Compound	Space group	Case	measured	Theory	Volume [Å³/atom]
lithium niobate	P21/c, #14	-1.5% uniaxial strain along [100]	unstrained LiNbO3 (R3c): volume 10.62 Å³/atom (293 K, diffraction)	PET-OMAD-S (machine-learned potential)	11.9
6H-silicon carbide	-	+2.4% biaxial strain in the (11-20) plane	unstrained SiC (6-layer polytype, P63mc): volume 10.36 Å³/atom (diffraction)	GGA-PBEsol	10.8
TiPtCuAl3 intermetallic	Amm2, #38	at 1.5 GPa	-	r²SCAN	14.3
monoclinic indium monoselenide	-	+3.6% biaxial strain in the (001) plane	-	vdW-DF-cx	26.5
HfGeSiS6	P2, #3	-	-	MACE-MPA-0 (machine-learned potential)	32.3
ZrPdNi2Si4	Pm	+3% biaxial strain in the (001) plane	-	PET-OMat-S (machine-learned potential)	14.6
buetschliite (K2CaC2O6)	-	-3% biaxial strain in the (10-10) plane	unstrained K2CaC2O6 (R-3m): volume 13.80 Å³/atom (diffraction)	GGA-PBEsol	13.1
titanium niobium nitride Ti3Nb2N5	R-3m, #166	at 3 GPa	-	MACE-MPA-0 (machine-learned potential)	9.9
NiCu7 intermetallic	C2/m, #12	+1.2% biaxial strain in the (001) plane	-	EAM (force field)	12.0
Pb4SSeTe2	Pmm2, #25	-	-	PET-OMat-S (machine-learned potential)	32.1
CuScSSe	Pmm2, #25	-	-	PET-MAD-S 1.6 (machine-learned potential)	22.4
FeCoPtNi intermetallic	Pmmm, #47	-	-	MACE-MPA-0 (machine-learned potential)	12.6
In4GaPAs4	I4mm, #107	-4.5% uniaxial strain along [100]	-	GGA-PBE	22.2
ordered In0.75Al0.25P	Pmmm, #47	-	-	PET-MAD-S 1.6 (machine-learned potential)	20.4
Ti4CN3	C2/m	-2% biaxial strain in the (010) plane	-	GFN1-xTB (tight binding)	9.2
ordered Cd0.5Zn0.5S	R3m, #160	-	-	LDA+U	21.2